HSE06 run on Ag6AsPO8 (space group No. 146) (remark: doubtful) finished: volume = 14.4 A^3/atom
LDA run on V3CoGaSe8 (space group R3m), P substituting for Se (next to 1 Ga and 3 V), 1 in 16 finished: total magnetic moment per cell = 5.728 μB, maximum local spin moment = 1.121 μB
PBEsol run on Co3Ni5 intermetallic (space group No. 65) finished: bulk elastic modulus = 236 GPa
r2SCAN run on magnesium lanthanum iron oxide (MgLa2FeO6) (space group No. 148) finished: D(E) averaged from about 0.4 eV below to about 0.4 eV above EF = 0.231 states/eV per atom, spin polarization near EF = 93.86 %, maximum local spin moment = 3.377 μB
r2SCAN run on RhCo4Ga5 intermetallic (space group No. 123) finished: D(E) averaged from about 0.2 eV below to about 0.2 eV above EF = 0.406 states/eV per atom, maximum local spin moment = 0.661 μB
HSE06 run on HfPd9Zn2 intermetallic (space group No. 123), Au_Pd (site 3 of 4), 1 out of 18 finished: substitution energy E_sub = -0.09 eV
mBEEF run on LiF2H (space group No. 166), Vac_Li[0], pure-element reservoirs, 32-atom supercell (remark: doubtful: it includes the strain energy of another functional's geometry) finished: defect formation enthalpy ΔHf = 7.92 eV
r2SCAN+SOC run on Bi3Sc9CN2 (space group No. 164) finished: volume = 18.3 A^3/atom
HSE06 run on Ta5V5Ge6 (space group Amm2) finished: D(E) averaged from about 0.4 eV below to about 0.4 eV above EF = 0.409 states/eV per atom
HSE06+D3 run on BiAs3S6 (space group No. 11), ultrathin sheet, 1L finished: computed E_gap = 1.46 eV
HSE12s+SOC run on In4AlP2Sb3 (space group C2), (100) surface, 4.9 Å film (remark: doubtful: the gap is so narrow that the bands may be crossed or inverted) finished: computed direct gap Eg,dir = 0.160 eV
MACE-MPA-0 (machine-learned potential) run on Ti4RhPd intermetallic (space group No. 123), Vac_Ti[0] (next to 1 Pd, 4 Rh and 9 Ti), pure-element reservoirs, 54-atom supercell finished: defect formation enthalpy ΔHf = 2.93 eV
HSE06+D3(BJ) run on gallium(II) sulfide (space group No. 166), Ir_Ga, 1 out of 14 finished: computed largest spacing between adjacent energy levels near the Fermi level = 1.447 eV, computed energy gap between occupied and unoccupied states = 1.447 eV, total magnetic moment per cell = 2 μB, maximum local spin moment = 0.948 μB; vs lab value: GaS (3-layer polytype, R-3m): band gap 2.55 eV (film, room-temperature photoluminescence)
r2SCAN+rVV10 run on scandium niobium cobalt antimonide (ScNbCo2Sb2) (space group No. 31), (100)-oriented surface, 10.5-Å-thick slab finished: E_surf = 2.08 J/m²
r2SCAN run on barium zinc phosphide (BaZnP) (space group No. 12), (110)-oriented surface, 11.7-Å-thick slab finished: E_surf = 0.81 J/m²
LDA run on hafnium silicide (Hf3Si) (space group No. 139), (100)-oriented surface, 8.2-Å-thick slab finished: WF = 3.58 eV
SevenNet-0 (machine-learned potential) run on Mg12Zn2InGa3 intermetallic (space group No. 174) finished: formation energy = -0.10 eV per atom
HSEsol run on Fe3PtNi2 intermetallic (space group No. 123), (110)-oriented surface, 5.5-Å-thick slab finished: D(E) averaged from about 0.2 eV below to about 0.2 eV above EF = 0.386 states/eV per atom, maximum local spin moment = 3.473 μB
PBEsol run on Ni3GeSe4 (100) surface (space group No. 121), 13.4-Å-thick slab finished: E_surf = 0.60 J/m²
PBEsol run on nickel molybdate (space group No. 63) finished: volume = 12.3 A^3/atom
r2SCAN run on ScPtIn2 (space group Cmcm), Ga substituting for In, 1 in 16 finished: D(E) averaged from about 0.4 eV below to about 0.4 eV above EF = 0.401 states/eV per atom
MACE-MPA-0 (machine-learned potential) run on RhPtNi2 intermetallic (space group No. 119) finished: volume = 13.1 A^3/atom
HSE06 run on RuAl2 intermetallic (space group No. 139), Pd_Al, doped with 10% palladium finished: computed energy gap between occupied and unoccupied states = 0.000 eV
sX-LDA run on MgK2C2O6 (space group No. 166), H_i[0], 33 atoms per supercell (remark: doubtful) finished: computed largest spacing between adjacent energy levels near the Fermi level = 3.021 eV